rigid-ion Morse (force field) predicts that ordered Sn0.5Si0.5O2 (Cmmm) (uniaxial strain ∥ [100]: -0.8%) has a cell volume per atom of 10.1 Å³ per atom. r2SCAN0 gives SrBi2TiO6 (R32) a calculated min. direct gap of 2.466 eV. As measured, unstrained GaN (wurtzite, P63mc) has a band gap of 3.4 eV (optical). r²SCAN predicts that wurtzite GaN (P63mc) (+3% biaxial strain in the (0001) plane) has a calculated min. direct gap of 1.907 eV. Measurements on unstrained LiGaO2 (orthorhombic, Pna21) find a band gap of 5.6 eV. HSE06@PBE predicts that lithium gallium oxide (Pna2_1) (uniaxial strain ∥ [010]: -1.5%) has a calculated min. direct gap of 5.051 eV. GGA-PBE gives LiNi6Ge4 (R-3m) a total magnetic moment per atom of 0.00 μB/atom. GGA-PBEsol predicts that MnGa2O4 (Fd-3m) (remark: doubtful) has a hole effective mass (harmonic mean over directions) of 3.886 m_0. PBE+U predicts that Ni2PbSb3O8 (Ama2) has a maximum site-projected spin moment of 1.780 μB. GGA-PBE predicts that EuPd2Ge2 (P4/nmm) has a cell volume per atom of 19.6 Å³ per atom. Measurements on ZnCO3 (R-3c) find a refractive index of 1.7 and a size of the birefringence of 0.228 (smithsonite, at 589 nm). GGA-PBEsol gives calcite-type zinc(II) carbonate a min. optical phonon freq. at Γ (imag. as negative) of 150.7 cm^-1, a direction-averaged optical dielectric constant of 3.486, an isotropically averaged refractive index n(λ → ∞) of 1.867 and a ne − no of -0.255. GGA-PBEsol predicts that Ca3Cu2FeO6 (P4/mmm) (+0.5% (001) biaxial strain) has a strain component in the direction normal to (001) of -0.223 %. r²SCAN gives CdHgS2 (P-4m2) a min. optical phonon freq. at Γ (imag. as negative) of 30.64 cm^-1. GFN1-xTB (tight binding) predicts that PbSi3CGe3 (R3m) (1.5 GPa) has a density of states N(E) averaged over approximately EF ± 0.2 eV of 0.220 states/eV per atom. GGA-PBEsol gives RuCoNiSi6 (I4mm) (at 3 GPa) a cell volume per atom of 13.1 Å³ per atom. PET-OMat-S (machine-learned potential) predicts that Pt3NiGe2Si2 (Pm) has a compression modulus of 154 GPa. r²SCAN gives Ga2Al2SnO8 (C2/m) (+2% (100) biaxial strain) an a-axis lattice constant of 11.80 Å, a cell parameter along the b axis of 3.116 Å, a unit-cell parameter c of 9.656 Å, a mass density of 4.965 g cm⁻³, a mean NN distance of 1.854 Å and a minimum distance from Ga to its nearest neighbors of 1.946 Å. GGA-PBEsol gives Pb3HgSnS5 (I4mm) a cell volume per atom of 24.4 Å³ per atom. WC predicts that ordered Mg0.5Zn0.5O (R-3m) has a cell volume per atom of 9.6 Å³ per atom. EAM (force field) gives W2Mo (Fmmm) a cell volume per atom of 15.8 Å³ per atom. GGA-PBE predicts that NbMoS2Se2 (P3m1) (remark: doubtful: it includes the strain energy of another functional's geometry) has a formation energy of -0.83 eV per atom. PBE+D3(BJ) gives Sn5MgO6 (P4mm) an effective mass of electrons of 0.34 m_0. rev-vdW-DF2 gives ordered GeS0.125Se0.875 (Pm) (+3% (001) biaxial strain) an effective mass of electrons of 0.26 m_0. Tersoff (force field) gives 8H-carborundum (P6_3mc) (under biaxial strain of +1.6% in the (0001) plane, other dimensions fixed) a ΔE vs. the undeformed cell of 9.478 meV per atom and a mean in-plane stress σ∥ (positive = tensile) of 9.347 GPa. r2SCAN+rVV10 predicts that α-quartz SiO2 (P3121) (-1% biaxial strain in the (0001) plane) (remark: doubtful) has a hole effective mass (harmonic mean over directions) of 3.382 m_0. GGA-PBEsol predicts that ZrSi2N4 (R3m) (under biaxial strain of +3.6% in the (0001) plane, other dimensions fixed) has a mean NN distance of 1.885 Å and a maximum distance from N to its first-shell neighbors of 2.230 Å.